crystal & symmetry & system & method & remark & highest zone-center phonon frequency [cm-1] & experimental value \\
\hline
NaAuBr2 & R-3m & - & PET-OMat-S (machine-learned potential) & without LO-TO splitting & 133 & - \\
Li$_{2}$AgP & P6$_{3}$/mmc & - & DFT-PBE & without LO-TO splitting & 435 & - \\
MnFeCo$_{3}$Ni$_{3}$ & P$\bar{4}$m2 & - & MEAM (force field) & without LO-TO splitting & 293 & - \\
LiNO₂ & Imm2 & - & DFT-PBEsol & without LO-TO splitting & 1359 & - \\
wurtzite InP & P63mc & -2% biaxial strain in the (0001) plane & PET-OMAD-S+D3(BJ) (machine-learned potential) & without LO-TO splitting & 344 & unstrained InP (zinc blende (B3), F-43m): highest zone-centre phonon = 306.9 cm⁻¹ (confocal micro-Raman) \\
smithsonite (ZnCO3) & R-3c & - & DFT-PBEsol & without LO-TO splitting & 1405 & highest zone-centre phonon = 1408 cm⁻¹ (powder, Raman) \\
CoAl$_{2}$ & P$\bar{3}$m1 & under 2 GPa pressure & MACE-MPA-0 (machine-learned potential) & without LO-TO splitting & 317 & - \\
quartz-type GeO$_{2}$ & - & - & DFT-PBEsol & without LO-TO splitting & 902 & highest zone-centre phonon = 960 cm⁻¹ (Raman) \\
ScBiO$_{2}$S & I4mm & - & MACE-MPA-0 (machine-learned potential) & without LO-TO splitting & 517 & - \\
TiGeO$_{4}$ & F$\bar{4}$3m & under 3 GPa pressure & rigid-ion Morse (force field) & without LO-TO splitting & 1087 & - \\
IrCu & P$\bar{6}$m2 & +2.25% biaxial (0001) strain at constant perpendicular cell length & DFT-PBEsol & without LO-TO splitting & 232 & - \\
BaMg$_{4}$ & I4/mmm & - & DFT-PBEsol & without LO-TO splitting & 231 & - \\